First-principles data

DFT (r2SCAN) predicts that CuLiO in F-43m has an enthalpy of formation of -0.88 eV atom⁻¹. When CuLiO (I4/mmm) is measured, the formation enthalpy is -391.1 kJ/mol (powder, 298 K, HCl solution calorimetry at room temperature). DFT (r2SCAN) gives CaH₆ReSc in F-43m an enthalpy of formation of -0.57 eV atom⁻¹. a fit to the RPA's screening (on r2SCAN's bands) gives As₂BTl in I-42d a screening parameter μ of 1.24 Å⁻¹. r2SCAN+rVV10 predicts that Ca₄H₉Pd₃ in Immm has an enthalpy of formation of -0.62 eV atom⁻¹. DFT (r2SCAN) gives Al₂O₅Sr₃Te in P2₁3 an enthalpy of formation of -2.99 eV atom⁻¹. DFT (PBEsol) predicts that Mg2Zn2Mo5N9 in R3m has an enthalpy of formation of -0.71 eV atom⁻¹. DFT (r2SCAN) gives Ca₂CdLi₆O₆ in R-3 a cell volume per atom of 10.3 Å^3/atom. DFT (r2SCAN) gives NaScS2 in R3m a high-frequency dielectric constant ε_∞ of 5.47. DFT (PBEsol) predicts that Ho2CoGe6 in Amm2 has a mean linear thermal expansion coefficient at 300 K (full QHA, PBEsol) of 13.5 10⁻⁶/K and a proportion of the positive thermal expansion contribution cancelled by negative-Grüneisen phonons at 300 K in PBEsol of 0.0 %. DFT (PBEsol) gives TaTi₂ in P6/mmm a D_calc of 9.05 g/cm³ and a N(E_F) of 1.29 per eV per atom. DFT (r2SCAN) predicts that BeF₄Mg in Cmcm has an enthalpy of formation of -3.62 eV atom⁻¹. r2SCAN+rVV10 gives OSiTe in Cmc2₁ (remark: without LO-TO splitting) an ω_max(Γ) of 1067 cm⁻¹. r2SCAN+rVV10 predicts that AsNb₂Te₃Zr in P2₁/m (remark: the magnetic order is undecided) has a net spin moment of 0.09 μB/atom. DFT (r2SCAN) predicts that SrSnS2 in R-3m has an enthalpy of formation of -1.38 eV atom⁻¹. DFT (r2SCAN) predicts that AuLi₂Pd in I4/mmm has a r2SCAN electron-phonon resistivity at 300 K in the lowest-resistivity direction of 2.91 uOhm cm, a ρ_max/ρ_min over crystal directions in r2SCAN of 2.6, a phonon contribution to the resistivity at 77 K (Ziman formula, r2SCAN meta-GGA) of 0.61 uOhm cm, a temperature coefficient of resistivity (TCR) due to electron-phonon scattering at 300 K, calculated with r2SCAN of 0.375 % per K, a Drude mean free time of electrons at 300 K from the r2SCAN functional of 26.4 fs and a r2SCAN plasma frequency of 7.12 eV. r2SCAN+rVV10 gives Na2ZnCl4 in I-42m a calculated energy band gap of 5.14 eV. DFT (r2SCAN) predicts that AlOs₃RuSi₃ in R3 has a cell volume per atom of 13.4 Å^3/atom. DD-r2SCANH with spin-orbit coupling gives caesium sodium bismuth chloride in Fm-3m a difference between the lowest direct and fundamental band gaps (E_dir − E_g) in DD-r2SCANH of 0.35 eV. DFT (r2SCAN) gives B₃N in P-4m2 a net spin moment of 0.00 μB/atom. r2SCAN+rVV10 gives Cu₂IrPt₄Rh₂ in I4/mmm a D_calc of 17.40 g/cm³, an E_hull (compound itself excluded from the hull) of 19 meV atom⁻¹, a crystal binding energy relative to isolated atoms of 5.87 eV atom⁻¹ and a N(E_F) of 0.98 per eV per atom. r2SCAN+rVV10 gives Au₂Ba₃Mg₂Te₂ in R-3m (wavelength: 450, thickness: 10) a smallest principal value of ħω_p of 0.17 eV, a width of the transparency window above the lowest plasmon of 0.00 eV, a reflectance (450 nm) of 38 %, a −Re(ε)/Im(ε) at a wavelength of 450 nm of 0.16, a CIELAB lightness of 70 and an a* (CIE 1976 L*a*b*) of -14. DFT (r2SCAN) predicts that anhydrite-type sodium perchlorate has a D_calc of 2.57 g/cm³, an E_hull (compound itself excluded from the hull) of 66 meV atom⁻¹ and a crystal binding energy relative to isolated atoms of 2.94 eV atom⁻¹. Measurements on it find a density of 2.5 g/cm³ (orthorhombic, single crystal) and a cohesive energy of 2.818 eV per atom. DFT (r2SCAN) predicts that F₆Rb₃Tl in Fm-3m has a net spin moment of 0.00 μB/atom. DFT (r2SCAN) predicts that SrCa2Au5 in Amm2 has a D_calc of 10.07 g/cm³, a crystal binding energy relative to isolated atoms of 3.67 eV atom⁻¹ and a N(E_F) of 0.29 per eV per atom.